1. rutile GeO2 (space group P42/mnm), neutral F interstitial, 24-atom cell: HSE06@PBE calculated widest gap near the Fermi level 3.074 eV, calculated gap between filled and empty levels 3.074 eV, net spin moment of the cell 1 μB, largest spin moment on one atom 0.399 μB [measured: undoped GeO2 (rutile, P42/mnm): band gap 4.68 eV]
2. tetragonal HfZrGe₂O₈ (space group I-4, No. 82), neutral germanium vacancy (site 2 of 2), 24 atoms per supercell: HSE06@PBE calculated widest gap near the Fermi level 3.210 eV, calculated gap between filled and empty levels 2.092 eV, net spin moment of the cell 4 μB, largest spin moment on one atom 0.431 μB
3. orthorhombic Sc₂InAl₃N₆ (space group Amm2, No. 38), neutral scandium vacancy (site 1 of 2), 24 atoms per supercell: HSE06 (remark: doubtful: the moment doesn't fit the electron count, so bands are partly filled on this k-mesh) calculated widest gap near the Fermi level 1.848 eV, calculated gap between filled and empty levels 0.000 eV, net spin moment of the cell 1.499 μB, largest spin moment on one atom 0.506 μB
4. monoclinic In₂Ga₂AlP₅ (space group Cm, No. 8): PBEsol calculated widest gap near the Fermi level 0.870 eV, calculated gap between filled and empty levels 0.870 eV
5. Ca4P2O (space group Fmmm), F substituting for O, under +1.5% of biaxial strain in the (110) plane (on the ordered crystal's own axes), 1 in 5: LDA calculated widest gap near the Fermi level 1.233 eV, calculated gap between filled and empty levels 0.000 eV
6. rhombohedral CaPbS₂ (space group R-3m, No. 166), bismuth atom occupying a calcium lattice site, on 1 of 7 sublattice sites: PW91 calculated widest gap near the Fermi level 1.351 eV, calculated gap between filled and empty levels 0.000 eV
7. HfSiO4 (space group P-6m2), P substituting for O (next to 1 Si), 1 in 24: HSE06 (remark: doubtful) calculated widest gap near the Fermi level 2.410 eV [measured: undoped HfSiO4 (amorphous): band gap 6.0 eV]
8. trigonal GeSi₂C₃ (space group P3m1, No. 156), aluminum atom occupying a silicon lattice site (site 3 of 4), doped with 25% aluminum: PBE0 calculated widest gap near the Fermi level 1.837 eV, calculated gap between filled and empty levels 0.000 eV
9. CsCl-type RbI (space group Pm-3m, No. 221), selenium atom occupying an iodine lattice site, on 1 of 16 sublattice sites: PBEsol calculated widest gap near the Fermi level 2.735 eV, calculated gap between filled and empty levels 0.000 eV [measured: undoped RbI (rocksalt, Fm-3m): band gap 6.1 eV]
10. Ge4Si (space group Imm2): PBEsol calculated widest gap near the Fermi level 0.344 eV, calculated gap between filled and empty levels 0.344 eV [measured: Ge0.8Si0.2 (diamond, random alloy, Fd-3m): band gap 0.85 eV (300 K)]
11. orthorhombic Ta₂O₅ (space group Cmmm, No. 65), arsenic atom occupying an oxygen lattice site (site 3 of 3), on 1 of 20 sublattice sites: PBE (remark: doubtful) calculated widest gap near the Fermi level 0.449 eV [measured: undoped Ta2O5 (phase not stated): band gap 4.0 eV (approximate)]
12. orthorhombic SnSiO₄ (space group Cmmm, No. 65): HSE06@PBE calculated widest gap near the Fermi level 3.667 eV, calculated gap between filled and empty levels 3.667 eV
13. cubic KMgH₃ (space group Pm-3m, No. 221), neutral magnesium vacancy, 40 atoms per supercell: r²SCAN (remark: doubtful: the moment doesn't fit the electron count, so bands are partly filled on this k-mesh) calculated widest gap near the Fermi level 3.331 eV, calculated gap between filled and empty levels 0.000 eV
14. rhombohedral MgZnO₂ (space group R-3m, No. 166), -1.5% in-plane biaxial strain, (0001)-oriented (pseudocubic {111}): AM05 calculated widest gap near the Fermi level 2.698 eV, calculated gap between filled and empty levels 2.698 eV [measured: MgZnO2 (alloy, P63mc): band gap 4.5 eV (film)]
15. trigonal In₂SeS (space group P-3m1, No. 164): PBE0 calculated widest gap near the Fermi level 2.084 eV, calculated gap between filled and empty levels 2.084 eV
16. tetragonal CaLa₂S₄ (space group I-42d, No. 122), yttrium atom occupying a calcium lattice site, on 1 of 4 sublattice sites: LDA calculated widest gap near the Fermi level 1.738 eV, calculated gap between filled and empty levels 0.000 eV [measured: undoped CaLa2S4 (Th3P4 type, I-43d): band gap 2.7 eV (powder)]
17. tetragonal HfZr₃O₈ (space group I-42m, No. 121): HSE06@PBE calculated widest gap near the Fermi level 6.164 eV, calculated gap between filled and empty levels 6.164 eV
18. rhombohedral MgCdSn₂O₆ (space group R3, No. 146): r²SCANh calculated widest gap near the Fermi level 3.203 eV, calculated gap between filled and empty levels 3.203 eV
19. trigonal Se (space group P3₁21, No. 152): r²SCAN+D3(BJ) calculated widest gap near the Fermi level 0.672 eV, calculated gap between filled and empty levels 0.672 eV [measured: band gap 1.8 eV (grey (trigonal))]
20. monoclinic SnGe₂N₄ (space group P2₁/m, No. 11), neutral tin vacancy, 28 atoms per supercell: HSE06 calculated widest gap near the Fermi level 1.417 eV, calculated gap between filled and empty levels 1.417 eV, net spin moment of the cell 4 μB, largest spin moment on one atom 0.651 μB
21. ZnO, neutral oxygen vacancy, 36 atoms per supercell: HSE06@PBE calculated widest gap near the Fermi level 2.536 eV, calculated gap between filled and empty levels 2.536 eV [measured: undoped ZnO (P63mc): band gap 3.2 eV (bulk)]
22. orthorhombic TiO₂ (space group Pnma, No. 62), erbium atom occupying a titanium lattice site, on 1 of 8 sublattice sites: PBEsol calculated widest gap near the Fermi level 2.369 eV, calculated gap between filled and empty levels 0.313 eV [measured: undoped TiO2 (phase not stated): band gap 3.03 eV (0 K)]
23. GaAl3O6 (space group R3), Sn substituting for Al (site 2 of 3), 8.33% Sn: LDA (remark: doubtful: the moment doesn't fit the electron count, so bands are partly filled on this k-mesh) calculated widest gap near the Fermi level 3.202 eV, calculated gap between filled and empty levels 0.000 eV [measured: GaAl3O6 (alloy, R-3c): band gap 7.88 eV (film, XPS energy-loss onset)]
24. Ga4TeSe2S (space group P3m1): r²SCAN+rVV10 calculated widest gap near the Fermi level 1.033 eV, calculated gap between filled and empty levels 1.033 eV